First-principles data

According to DFT (PBEsol), rhombohedral ordered Ge0.75Si0.25O2 (R-3) (-1.6% uniaxial strain along [1-100]) has a mean atomic volume of 8.3 Å³/atom. At the r2SCAN meta-GGA level, cubic perovskite BaRuO3 (Pm-3m) (remark: doubtful) shows a mean atomic volume of 13.0 Å³/atom. When BaRuO3 (R-3m) is measured, the volume is 13.78 Å³/atom (diffraction). At the r2SCAN meta-GGA level, monoclinic ordered Mg0.25Zn0.75O (Cm) shows a total energy with respect to the Cc-ordered phase of -0.513 meV per atom. At the DFT (PBE) level, tetragonal BaPbSn2O6 (P4/mmm) shows a calculated band gap of 1.15 eV. According to PET-OMAD-S (machine-learned potential), NiCuAl2 (P4/mmm) (+1.5% biaxial strain in the (001) plane) has a mean atomic volume of 12.4 Å³/atom. According to DFT (PBE), monoclinic GeC5Si2 (Cm) has a ΔHf of 0.27 eV/atom. According to DFT (PBEsol), hexagonal ZnS (P63mc) (-1% biaxial strain in the (0001) plane) has an electron effective mass m* of 0.17 m_e. When unstrained ZnS (phase not stated) is measured, the electron mass is 0.28 m_e (300 K). At the DFT (PBE) level, HfSnTiN3 (P3m1) shows a ΔHf of -1.01 eV/atom. According to PBE+D3(BJ), trigonal TiSnS4 (P-3m1) (+1.6% biaxial strain in the (0001) plane) (remark: without LO-TO splitting) has a maximum zone-center phonon frequency (no LO-TO splitting) of 361 cm⁻¹. At the DFT (PBEsol) level, tetragonal HfZr2N3 (I4/mmm) shows a lattice parameter a of 3.205 angstrom, a cell parameter along the c axis of 13.61 angstrom, a density ρ of 9.573 g/cm3, a mean NN distance of 2.244 angstrom, a shortest bond length from N to its first coordination sphere of 2.221 angstrom and a longest N bond length in the first coordination shell of 2.298 angstrom. At the DFT (PBEsol) level, trigonal GeAl2 (P-3m1) (remark: doubtful) shows an average band velocity magnitude at EF of 13.47 10⁵ m/s. According to PBE+rVV10L, Cd2WMoO8 (P2) (+2.4% uniaxial strain along [001]) (remark: doubtful) has a reciprocal of the direction-averaged inverse hole effective mass of 1.730 m_e.